Calculated properties

SevenNet-l3i5 (machine-learned potential) gives Hf2Zr3O10 [I4/mmm] (+0.75% biaxial strain in the (001) plane) an atomic volume of 11 Å³ per atom.

GFN1-xTB (tight binding) predicts that Ge₂Si [P3m1] has a G_Hill of 37.92 GPa, a VRH Young's modulus of 97.11 GPa, a stiffness matrix element C11 of 129.9 GPa, a stiffness matrix element C12 of 49.64 GPa, a stiffness matrix element C13 of 42.82 GPa and a stiffness matrix element C33 of 133.5 GPa.

r²SCAN predicts that Cd2HgS3 [Imm2] (-2.25% biaxial strain in the (001) plane) has a lowest Γ-point phonon frequency excluding acoustic modes (imaginary reported as negative) of 25.85 1/cm.

rigid-ion Morse (force field) gives Cu₂O [Pn3̄m] a stiffness matrix element C11 of 105.8 GPa, a stiffness matrix element C12 of 113.9 GPa and a stiffness matrix element C44 of 19.64 GPa. When Cu2O (Pn-3m) is measured, the C11 is 121 GPa (cuprite, simple cubic, quoted earlier experiment), the C12 is 100.3 GPa (pulse-echo) and the C44 is 12.1 GPa (pulse-echo).

HSE06 gives TiMgO₃ [P4mm] a calculated lowest direct bandgap of 4.901 eV. Experiment gives TiMgO3 (geikielite, R-3) a band gap of 3.7 eV.

r²SCAN gives AlCsO₂ [Fd3̄m] an atomic volume of 17 Å³ per atom. Measurements on it find a volume of 16.60 Å³/atom (diffraction).

PET-OMat-S (machine-learned potential) predicts that Fe5NiO8 [R-3m] (-0.5% biaxial strain in the (0001) plane) (remark: not the ground state) has an atomic volume of 11 Å³ per atom.

PBE+U predicts that SrPbTi2O6 [Imm2] (+3% uniaxial strain along [001], other dimensions held) has an average electron effective mass of 0.99 m0.